Simulation summary

r2SCAN+rVV10 predicts that ordered Sr0.5Ca0.5AgI3 in R-3, No. 148 has a calculated least direct gap with spin-orbit coupling of 3.30 eV.
r2SCAN+rVV10 predicts that TlGeSbSe3 in P21/m, No. 11 has a calculated least direct gap with spin-orbit coupling of 0.79 eV.
r2SCAN+rVV10 predicts that KZnSbSe3 in P21/m has a calculated least direct gap with spin-orbit coupling of 1.71 eV.
r2SCAN+rVV10 predicts that yttrium(III) telluride in P21/m, No. 11 has a calculated least direct gap with spin-orbit coupling of 0.84 eV.
DFT (r2SCAN) gives TaRhSr2O6 in Fm-3m, No. 225 a calculated least direct gap with spin-orbit coupling of 1.71 eV.
r2SCAN+rVV10 predicts that PbTl4Te3 in I4/mcm, No. 140 has a calculated least direct gap with spin-orbit coupling of 0.07 eV. When it is measured, the band gap is 0.19 eV (tetragonal, single crystal, ellipsometry / UV-vis diffuse reflectance).
DFT (r2SCAN) gives BaOCNI in Pnma, No. 62 a calculated least direct gap with spin-orbit coupling of 4.80 eV.
r2SCAN+rVV10 predicts that BiCdSrBaSb in Cmc21, No. 36 has a calculated least direct gap with spin-orbit coupling of 0.33 eV.
DFT (r2SCAN) gives LaLi2IO6 in R-3, No. 148 a calculated least direct gap with spin-orbit coupling of 3.89 eV.
r2SCAN+rVV10 predicts that ordered Cs2Te0.5Se0.5 in P4/mmm, No. 123 has a calculated least direct gap with spin-orbit coupling of 1.93 eV.
r2SCAN+rVV10 predicts that GaZnTlBr4 in P21/m, No. 11 has a calculated least direct gap with spin-orbit coupling of 3.09 eV.
DFT (r2SCAN) gives HgLa2O4 in C2/m, No. 12 a calculated least direct gap with spin-orbit coupling of 3.00 eV.
r2SCAN+rVV10 gives TeS7Br2 in Pnma, No. 62 a calculated least direct gap with spin-orbit coupling of 2.25 eV.
r2SCAN+rVV10 gives ScZnCsTe2Se in Cmcm, No. 63 a calculated least direct gap with spin-orbit coupling of 1.13 eV.
r2SCAN+rVV10 gives SnInLiCl4 in P21/m, No. 11 a calculated least direct gap with spin-orbit coupling of 2.98 eV.
DFT (r2SCAN) gives SnAgTlS3 in Pnma, No. 62 a calculated least direct gap with spin-orbit coupling of 1.09 eV.
DFT (r2SCAN) gives Cs2Sb2OF10 in P2/c, No. 13 a calculated least direct gap with spin-orbit coupling of 5.12 eV.
r2SCAN+rVV10 predicts that C10H10Cl6N2O2U in P-1 has a calculated least direct gap with spin-orbit coupling of 2.42 eV.
r2SCAN+rVV10 gives NaRaTaSe4 in P21/m a calculated least direct gap with spin-orbit coupling of 2.19 eV.
r2SCAN+rVV10 gives Tl2RbClF2 in P21/m, No. 11 a calculated least direct gap with spin-orbit coupling of 3.51 eV.
r2SCAN+rVV10 gives C7H7CuINO2 in P21/c, No. 14 a calculated least direct gap with spin-orbit coupling of 1.01 eV.
DFT (r2SCAN) predicts that IrRhCaP2 in P3221, No. 154 has a calculated least direct gap with spin-orbit coupling of 0.39 eV.
r2SCAN+rVV10 gives In2Zn2HgCl6 in P-1, No. 2 a calculated least direct gap with spin-orbit coupling of 2.30 eV.
r2SCAN+rVV10 predicts that InLaNa2I6 in R3, No. 146 has a calculated least direct gap with spin-orbit coupling of 2.53 eV.
DFT (r2SCAN) predicts that RbPaP2O8 in P-3, No. 147 has a calculated least direct gap with spin-orbit coupling of 2.77 eV.
r2SCAN+rVV10 gives Ag2BaSiTe3S in Cm, No. 8 a calculated least direct gap with spin-orbit coupling of 0.82 eV.
r2SCAN+rVV10 gives TiI3Br in P21/m, No. 11 a calculated least direct gap with spin-orbit coupling of 1.82 eV.
r2SCAN+rVV10 predicts that AuLaBaTe3 in P21/m, No. 11 has a calculated least direct gap with spin-orbit coupling of 0.73 eV.
r2SCAN+rVV10 gives SnBaCl6 in Cc, No. 9 a calculated least direct gap with spin-orbit coupling of 3.19 eV.
DFT (r2SCAN) gives PaLaSr2N4 in P2/m, No. 10 a calculated least direct gap with spin-orbit coupling of 0.86 eV.
r2SCAN+rVV10 gives TlCsAsH in P3m1, No. 156 a calculated least direct gap with spin-orbit coupling of 1.22 eV.
r2SCAN+rVV10 predicts that ZrAgCsTe3 in P21/m, No. 11 has a calculated least direct gap with spin-orbit coupling of 0.31 eV.